Crystal & Symmetry & System & Method & Remark & Result & observed \\
\hline
rhombohedral Co1 Ni3 Si4 & R3 & ε_biax = -3% in the (0001) plane & GGA-PBE & - & density of states within about 0.2 eV of the Fermi energy 0.302 states/eV per atom; ΔE vs. the undeformed cell 21.37 meV atom⁻¹; mean in-plane stress (negative in compression) -10.40 GPa & - \\
TiSi & P63/mmc & - & GGA-PBEsol & - & K_0 115 GPa & - \\
C1 Hg1 Se1 Si1 & - & ultrathin sheet, strained +1.5% along both in-plane axes & GGA-PBE & - & lowest q = 0 optical phonon frequency ν_opt (minus sign if imaginary) 24.12 1/cm & - \\
kieserite-type MgH2SeO5 & C2/c & - & HSE06@PBE & - & computed min. direct gap 5.431 eV & - \\
tetragonal Ir1 O6 Sr2 Ti1 & I4/m & - & GGA-PBE & - & density of states within about 0.2 eV of the Fermi energy 0.463 states/eV per atom & - \\
rhombohedral Co1 Ni1 Si8 V2 & R3m & - & rev-vdW-DF2 & - & computed energy band gap 0.0 eV & - \\
rhombohedral Mn3 O6 Te1 & R-3 & ε_biax = -0.75% in the (11-20) plane & r²SCAN & not the ground state & volume 12 Å³ per atom & unstrained Mn3 O6 Te1 (R-3): volume 12.11 Å³/atom (293 K, diffraction) \\
monoclinic Co10 Ni1 Pd5 & Pm & - & EAM (force field) & - & volume 12 Å³ per atom & - \\